First-principles data

φ-AgIn$_{2}$, under biaxial strain of -2% in the (001) plane | r2SCAN | calculated density: 8.482 g cm⁻³ | mean nearest-neighbour distance: 2.926 Å
chalcopyrite silver aluminium selenide | r2SCAN | calculated density: 4.938 g cm⁻³ | mean nearest-neighbour distance: 2.464 Å | cell parameter a: 6.003 Å | c lattice constant: 10.93 Å | mean nearest-neighbour (NN) distance of selenium for a coordination number of 4: 2.531 Å [observed: density 5.07 g/cm³ (chalcopyrite, X-ray), a = 5.968 Å]
Zn$_{6}$SnO$_{8}$ (Fm$\bar{3}$m) | r2SCAN | calculated density: 6.646 g cm⁻³ | mean nearest-neighbour distance: 2.104 Å | cell parameter a: 8.612 Å | avg. NN distance at the Sn site (6 neighbors): 2.048 Å
delafossite CuInO2 (R-3m) | PBEsol | calculated density: 6.439 g cm⁻³ | mean nearest-neighbour distance: 1.912 Å | cell parameter a: 3.299 Å | c lattice constant: 17.27 Å | avg. NN distance at the In site (6 neighbors): 2.177 Å [observed: a = 3.292, c = 17.388 Å (delafossite)]